DFT results

| crystal | symmetry | functional | result | experimental value |
|---|---|---|---|---|
| tetragonal RuNb₈(332) surface | I4/mmm | r2SCAN | surface formation energy 2.65 J/m2 | - |
| triclinic Al₃GaO₆ | P1̄ | HSE06 | computed minimum vertical gap between the valence and conduction bands 5.98 eV; bandgap calculated with spin–orbit coupling (SOC) 5.81 eV | Al3GaO6 (alloy, R-3c): band gap = 7.88 eV (film, XPS energy-loss onset) |